Computed values

Experiment gives bulk ScN (rock salt, Fm-3m) a band gap of 1.2 eV (ARPES). We ran GGA-PBEsol on the (001) surface of rock-salt ScN in Fm-3m (4.5 Å film) and found that its calculated energy band gap is 0.37 eV. When the (010) face of AlGaInP3 in Imm2 (slab thickness = 7.9 Å) is calculated with r²SCAN+rVV10, the calculated energy band gap is 1.45 eV. When a (10-11) film of Sb (about 11 Å thick) is calculated with HSE06, the calculated energy band gap is 0.00 eV. Measurements on SnSSe (alloy, P-3m1) find a band gap of 1.59 eV (nanostructure, diffuse reflectance). We ran HSE06@PBE on a sheet of Janus SnSSe in P3m1 (3 layers) and found that its calculated energy band gap is 1.27 eV. When bulk Mg2Si (antifluorite, Fm-3m) is measured, the band gap is 0.78 eV (indirect, extrapolated to 0 K, electrical measurements). When the (110) face of β-magnesium silicide (slab thickness = 6.7 Å) is calculated with r²SCAN (remark: doubtful: the gap is so narrow that the bands may be crossed or inverted), the calculated energy band gap is 0.11 eV. When SSeW (R3m) is measured, the optical gap is 1.84 eV (film, 1 layer, photoluminescence band centre). We ran optB86b-vdW on a sheet of SSeW in R3m (3-layer) and found that its calculated energy band gap is 0.52 eV. Experiment gives W0.5Mo0.5Se2 (monolayer, P63/mmc) an optical gap of 1.57 eV (monolayer, 300 K, photoluminescence). We ran HSE06@PBE on a sheet of ordered W0.5Mo0.5Se2 in Pmma (1L) and found that its calculated energy band gap is 1.96 eV. We ran HSE06@PBE on the (11-20) face of ordered CdSe0.5Te0.5 in P3m1 (slab thickness = 8.9 Å) and found that its calculated energy band gap is 2.23 eV.